Computed values

* PdCo2Si6 (space group P-3m1), (10-10) surface, 13.1 Å film: r2SCAN mean density of states in a window of roughly ±0.2 eV centred on EF 0.323 states/eV per atom
* InYBa2Se5 (space group #36): LDA (remark: doubtful: it includes the strain energy of another functional's geometry) E_form -1.64 eV atom⁻¹
* CsCl-type AlFe: MACE-MPA-0 (machine-learned potential) cell volume per atom 11.7 Å³/atom; vs measured: volume 12.32 Å³/atom (diffraction)
* NaCl-type NaH: PBE computed widest DOS gap near the Fermi level EF 3.808 eV, computed energy gap between occupied and unoccupied states 3.808 eV
* AlBN2 (space group #8), Zn substituting for B (site 3 of 3), dopant: Zn, 11.1%: mBJ (remark: doubtful) M_tot per cell 1 μ_B
* Ti3W3Al2C4 (space group P-3m1), neutral W vacancy (3-fold site), 48-atom cell, from the pure elements: PBEsol (remark: doubtful: it includes the strain energy of another functional's geometry) E_form 2.67 eV
* ordered InTe0.5S0.5, 2D sheet: r2SCAN+D3(BJ) (remark: doubtful: it includes the strain energy of another functional's geometry) E_form -0.52 eV atom⁻¹
* W4Ti (space group #166): PET-OMat-S (machine-learned potential) wavenumber of the lowest-lying optical phonon at the Brillouin zone centre (negative if imaginary) 152.5 cm-1
* PtHfSe4 (space group #12): PET-MAD-S 1.6+D3(BJ) (machine-learned potential) bulk modulus K 31 GPa
* Ir2MoZrSi2 (space group #31), Pt substituting for Ir (site 1 of 2), 1/8 substitution: PBEsol mean density of states in a window of roughly ±0.4 eV centred on EF 0.545 states/eV per atom
* AgBiPCl (space group R3m), sheet, 1 layer: r2SCAN+D4 (remark: doubtful) electron affinity χ 3.54 eV
* orthorhombic BaI2 (space group Pnma), (010) surface, 5.4 Å film: optB88-vdW (remark: doubtful: it includes the strain energy of another functional's geometry) surface formation energy 0.18 J m-2